Computed values

We ran r2SCAN+rVV10 on Ba₂F₃I (P3̄m1) and found that its magnetic moment per atom is 0.00 μB per atom.
We ran DFT (r2SCAN) on Au₂Ge₂Np (I4/mmm) and found that its ρ_calc is 12.73 g cm⁻³, its cohesive energy (E_coh) is 4.19 eV per atom and its density of states at the Fermi level is 0.27 per eV per atom.
We ran DFT (PBE) on NpRh₃ (Pm3̄m) and found that its cell volume per atom is 16.2 Å^3/atom. In the lab, NpRh3 (Pm-3m) shows a volume of 16.41 Å³/atom (diffraction).
When (As4S4)(SI2) (P1) is calculated with r2SCAN+D4, the cell volume per atom is 31.2 Å^3/atom.
We ran DFT (PBE) on AlInPt₄Sc₂ (P4/mmm) and found that its ρ_calc is 12.25 g cm⁻³, its ΔE vs. competing phases is 8 meV/atom, its cohesive energy (E_coh) is 5.53 eV per atom and its density of states at the Fermi level is 0.48 per eV per atom.
When AlV2O4 (I41/amd) is calculated with r2SCAN+U, the highest magnetic moment on any atom is 1.83 μ_B, the Js is 0.00 T, the magnitude of the spin polarization at the Fermi level is 0.0 % and the ferromagnetic stabilization energy relative to the lowest competing magnetic order is -204 meV per magnetic atom.
We ran DFT (PBE) on Na₂Pd (P4/nmm) and found that its ΔEf is 0.05 eV per atom.
When BC₂Lu₂ (I4/mmm) is calculated with DFT (r2SCAN), the cell volume per atom is 13.2 Å^3/atom.